PBE run on HfSnO4 (P2/c), (010) in-plane biaxial strain of -1.2% finished: longest Hf bond length in the first coordination shell = 2.117 Å, relative change in the (010) interplanar spacing = 1.440 %
PBE run on ordered Ge0.75Sn0.25 (P2/m) finished: V/N = 27 Å³ per atom
SevenNet-0 (machine-learned potential) run on rock-salt LiBr (Fm-3m), at 1 GPa finished: V/N = 20 Å³ per atom [measured: LiBr (Fm-3m) at ambient pressure: volume 20.81 Å³/atom (diffraction)]
RPBE run on ordered In0.75Al0.25N (P3m1) finished: V/N = 15 Å³ per atom
PBE run on CrIr3 (Pm-3m) finished: near-Fermi-level density of states (DOS, window half-width ≈ 0.2 eV) = 0.730 states/eV per atom, avg. Fermi velocity vF = 5.451 10⁵ m/s, spin polarisation near the Fermi level = 41.85 %, largest atomic spin magnetic moment = 1.642 μB
PBE run on A-type Lu2O3, +1.6% strain along [0001], no Poisson relaxation finished: axial stress under uniaxial loading (tensile positive) = 3.012 GPa
PET-OMAD-S (machine-learned potential) run on K2CuAs (Cmcm), (001) in-plane biaxial strain of -1.5% finished: V/N = 27 Å³ per atom
LAK run on LaLuAl2O6 (R3), (0001) in-plane biaxial strain of +1% (remark: doubtful) finished: conduction-band effective mass = 3.30 m0
GW (G0W0 from PBEsol) run on AlBN2 (P-4m2), (001) in-plane biaxial strain of -3.6% finished: calculated bandgap energy = 4.6 eV
PBEsol run on PdAl4 (Ccce) finished: softest optical mode frequency at q = 0 (negative if unstable) = -82.55 cm-1
r²SCAN run on VW3 (Cmmm), (010) in-plane biaxial strain of +2.4% finished: lattice parameter a = 3.202 Å, lattice parameter b = 4.364 Å, unit cell dimension c = 8.960 Å, density = 15.98 g/cm³, nearest-neighbor distance averaged over all atoms = 2.706 Å, shortest W–neighbor distance in the first coordination shell = 2.706 Å
PBE run on ordered Ga0.25Al0.75N (R-3m), (11-20) in-plane biaxial strain of +0.75% finished: V/N = 9 Å³ per atom
PBE run on Pb2HgS2Te (P3m1) finished: E_f = -0.3 eV/atom
r²SCAN run on columbite-type SnO2 (remark: doubtful: it includes the strain energy of another functional's geometry) finished: E_f = -1.9 eV/atom [measured: SnO2 (tetragonal, P42/mnm): formation enthalpy -581 kJ/mol (293 K)]
LDA run on Sr2TiMnO6 (Fm-3m), (001) in-plane biaxial strain of +2.4% (remark: doubtful) finished: conduction-band effective mass = 0.53 m0
PET-OMat-S (machine-learned potential) run on CoFeB (Ima2) finished: Voigt–Reuss–Hill shear modulus = 122.6 GPa, Hill-averaged Young's modulus = 314.5 GPa, ν_VRH = 0.283, polycrystalline P-wave velocity = 7.187 km s⁻¹, isotropic aggregate VS = 3.956 km s⁻¹, Debye temperature from elastic constants = 634.1 K